[DFT-r2SCAN] A15 V₃Pb in Pm-3n, #223: volume = 15.6 A^3/atom [lab value: volume 15.04 Å³/atom (diffraction)]
[Buckingham (force field)] anatase titanium dioxide in I4₁/amd, #141, biaxially strained by +3% in the (100) plane: volume = 11.9 A^3/atom [lab value: unstrained TiO2 (I41/amd): volume 11.37 Å³/atom (298 K, diffraction)]